Task: estimate the DFT (r2SCAN) result for NiSiTa4 (space group I422).
Answer: volume 15.8 Å³ per atom

Task: estimate the DFT (r2SCAN) result for N3Na (space group R-3m).
Answer: volume 14.3 Å³ per atom

Q: What does DFT (r2SCAN) give for Sr7SiN6 (space group Pbcn)?
A: The volume is 18.3 Å³ per atom.

Task: estimate the r2SCAN+rVV10 result for CeCs2LaS4 (space group P-3m1).
Answer: volume 31.8 Å³ per atom

Task: estimate the DFT (r2SCAN) result for Cu14NiSi (space group Amm2).
Answer: volume 11.4 Å³ per atom

Q: What does DFT (r2SCAN) give for Ga8Pt3Sr3 (space group Immm)?
A: The volume is 20.4 Å³ per atom.

Q: What does DFT (r2SCAN) give for AuNi3Si6 (space group R-3m)?
A: The volume is 13.7 Å³ per atom.

Q: What does r2SCAN+rVV10 give for MoSe10V4 (space group R3m)?
A: The volume is 20.5 Å³ per atom.

Task: estimate the r2SCAN+rVV10 result for Na4LaNp3Se8 (space group R-3m).
Answer: volume 27.0 Å³ per atom

Q: What does DFT (r2SCAN) give for Pd2S2Y7 (space group Imm2)?
A: The volume is 24.8 Å³ per atom.

Q: What does DFT (r2SCAN) give for Mn6AlGe (space group P4/mmm)?
A: The volume is 13.9 Å³ per atom.

Task: estimate the DFT (r2SCAN) result for AlCaPt (space group Pbcm).
Answer: volume 20.8 Å³ per atom
Experiment gives AlCaPt (Pnma) a volume of 19.82 Å³/atom (293 K, diffraction).